Simulation summary

| crystal | space group | system | theory | remark | result | experiment |
|---|---|---|---|---|---|---|
| NaLiH₈N₆C₆O₈ | P1, triclinic | - | PBE+D3(BJ) | doubtful | conduction-band effective mass 4.49 mₑ | - |
| orthorhombic germanium monosulfide | Pnma, orthorhombic | sheet, 1 layer | rev-vdW-DF2 | - | electron affinity 3.6 eV | GeS (Pnma): electron affinity 4.11 eV (photoemission ionisation energy minus band gap) |
| Sc₃CdC | Pm3̄m, cubic | - | PBEsol | - | Voigt–Reuss–Hill shear modulus 49.99 GPa; polycrystalline Young's modulus (Hill) 128.4 GPa; c11 142.9 GPa; c12 77.72 GPa; c44 66.56 GPa | - |
| HfSiO4 | Cmmm | (010) surface, 13.0 Å film | PBEsol | - | surface energy γ 1.3 J/m2 | - |
| Ti₃Mo₃Al₂C₄ | P3m1, trigonal | neutral V_Ti center (site 1 of 3), 48-atom cell, from the pure elements | PBE | - | E_f 5.1 eV | - |
| CdMgSSe | R3m, rhombohedral | (112̄0) surface, 6.3 Å film | PBE | - | surface energy γ 0.4 J/m2 | - |
| NaCl-type cadmium telluride | - | - | PET-OMAD-S (machine-learned potential) | - | volume 27 Å³/atom | CdTe (F-43m): volume 34.01 Å³/atom (diffraction) |
| InSbSe₃ | - | neutral V_In center in a sheet, 35-atom cell, from the pure elements | PBEsol | - | E_f 3.6 eV | - |
| lead(II) selenide | - | (001) film, about 9 Å thick, with Mg for the outermost Pb | MS2 | - | theoretical band gap 0.6 eV | - |
| Ni₈As₆BiSb | Fmm2, orthorhombic | - | PBE | - | average bond length from Sb to its 6 closest atoms 2.552 Å | - |
| InGaSSe | R3m, rhombohedral | N_S center (next to 3 In), 1 in 8 | SevenNet-l3i5 (machine-learned potential) | doubtful: it includes the strain energy of another functional's geometry | substitution energy E_sub 2.6 eV | - |
| LiB2C4 | Cmmm | N substituting for B, 1 in 8 | MACE-MPA-0 (machine-learned potential) | - | substitution energy E_sub -1.2 eV | - |
| Cd₂Zn₃S₃Te₂ | R3m, rhombohedral | - | r²SCAN | - | a-axis lattice constant 4.160 Å; c-axis lattice parameter 50.83 Å | - |
| Y₂Ni₈GaAl | Cmmm, orthorhombic | neutral Al_Y center, 36-atom cell, from the pure elements | SevenNet-0 (machine-learned potential) | - | E_f 1.5 eV | - |
| In₂GaS₄ | P3m1, trigonal | neutral V_In center (4-fold site), 28-atom cell, from the pure elements | RPBE+D3 | doubtful: it includes the strain energy of another functional's geometry | E_f -1.1 eV | - |
| titania | P6₂22, hexagonal | - | rigid-ion Morse (force field) | - | volume 19 Å³/atom | TiO2 (P42/mnm): volume 10.41 Å³/atom (diffraction) |